We ran DFT-r2SCAN on RuNi$_{2}$Al$_{3}$ in P4/mmm, No. 123 and found that its volume is 12 Å³/atom.

We ran PET-OMAD-S (machine-learned potential) on Pb2AsI in R-3m and found that its volume is 32 Å³/atom.

We ran DFT-PBEsol on Ta$_{2}$Pd$_{3}$Ag in P4mm, No. 99 and found that its E$_{f}$ is -0.3 eV atom⁻¹.

When Bi$_{3}$SbIn$_{4}$O$_{12}$ in Pm, No. 6 is calculated with HSE12, the volume is 14 Å³/atom.

When CaCuO2 in P4/mmm (+1.6% biaxial strain in the (110) plane) is calculated with MS-PBEl, the N(E) within ~0.2 eV of E$_{F}$ is 0.175 states/eV per atom, the average Fermi velocity is 6.861 10⁵ m/s, the E(ε) − E(0) is 4.266 meV atom⁻¹ and the mean biaxial stress (tension positive) is 3.789 GPa.

We ran DFT-r2SCAN on ordered ScAl$_{0.25}$Ga$_{0.75}$ in Cm, No. 8 (under 5 GPa pressure) and found that its lowest zone-center optical phonon frequency (negative if imaginary) is 24.53 cm^-1.

We ran mBEEF on NiSi2 in Fm-3m and found that its volume is 13 Å³/atom. As measured, NiSi2 (Fm-3m) has a volume of 13.17 Å³/atom (diffraction).

We ran optB88-vdW on Zr2PdAu3 in P4mm and found that its N(E) within ~0.2 eV of E$_{F}$ is 0.480 states/eV per atom.

We ran DFT-PBEsol on AlB2N3 in P-4m2 and found that its lowest zone-center optical phonon frequency (negative if imaginary) is 189.2 cm^-1.

When magnesium aluminium oxide spinel in Fd$\bar{3}$m, No. 227 (+1.6% [110] uniaxial strain) is calculated with DFT-PBEsol, the E(ε) − E(0) is 1.839 meV atom⁻¹ and the applied uniaxial stress (σ > 0 for tension) is 4.028 GPa.

We ran PET-OMat-S (machine-learned potential) on PbSi2CGe2 in P3m1 (+2% biaxial strain in the (11-20) plane) and found that its E(ε) − E(0) is 8.109 meV atom⁻¹ and its mean biaxial stress (tension positive) is 2.989 GPa.

When Cd3ZnS3Se in Pm is calculated with DFT-r2SCAN, the E$_{f}$ is -0.8 eV atom⁻¹.

We ran DFT-PBEsol on CoPdNi$_{4}$ in P3m1, No. 156 (-1.2% [11$\bar{2}$0] uniaxial strain) (remark: without LO-TO splitting) and found that its highest phonon wavenumber at q = 0 (without LO–TO splitting) is 300 cm^-1.

When RbKHgP in P6$_{3}$mc, No. 186 is calculated with PET-OMat-S (machine-learned potential), the lowest zone-center optical phonon frequency (negative if imaginary) is 30.69 cm^-1.

When YAgS$_{2}$ in P2$_{1}$2$_{1}$2$_{1}$, No. 19 (using the YAgSe$_{2}$ cell parameters) is calculated with DFT-PBEsol, the lowest zone-center optical phonon frequency (negative if imaginary) is 24.68 cm^-1.

We ran PET-MAD-S 1.6 (machine-learned potential) on In$_{3}$Al$_{3}$P$_{2}$Sb$_{4}$ in P3m1, No. 156 and found that its E$_{f}$ is -0.3 eV atom⁻¹.

We ran DFT-PBEsol on lithium indate in R$\bar{3}$m, No. 166 and found that its E$_{f}$ is -1.8 eV atom⁻¹.

We ran DFT-r2SCAN on B1 cadmium monoxide (+1.6% (001) biaxial strain) and found that its N(E) within ~0.2 eV of E$_{F}$ is 0.041 states/eV per atom, its E(ε) − E(0) is 4.183 meV atom⁻¹ and its mean biaxial stress (tension positive) is 3.088 GPa.

When LuPd$_{2}$Si$_{2}$ in I4/mmm, No. 139 is calculated with PBEsol+SOC, the N(E) within ~0.2 eV of E$_{F}$ is 0.494 states/eV per atom.

When lead metatantalate in P4/mmm, No. 123 is calculated with DFT (LDA), the lowest zone-center optical phonon frequency (negative if imaginary) is -37.51 cm^-1, the average high-frequency dielectric constant is 6.059, the zero-frequency electronic refractive index (directional average) is 2.462 and the refractive index difference n$_{e}$ − n$_{o}$ is -0.071.

When Rb$_{4}$H$_{2}$O$_{2}$BrCl in Pm, No. 6 is calculated with DFT (LDA) (remark: doubtful), the harmonic mean of the directional hole effective masses is 2.605 m₀.

When Na$_{2}$LaBiSe$_{3}$S in Pm, No. 6 is calculated with DFT-HSE06 (remark: doubtful: it includes the strain energy of another functional's geometry), the Na$_{2}$LaBiS$_{4}$–Na$_{2}$LaBiSe$_{4}$ mixing energy (P2/m endmembers as reference) is 9.845 meV atom⁻¹.

When Ag$_{4}$TiSe$_{4}$ in I$\bar{4}$2m, No. 121 is calculated with TASK, the harmonic mean of the directional hole effective masses is 1.252 m₀.

When carbonyl sulphide in R3m, No. 160 (under 3 GPa pressure) is calculated with MACE-MPA-0+D3(BJ) (machine-learned potential), the volume is 19 Å³/atom.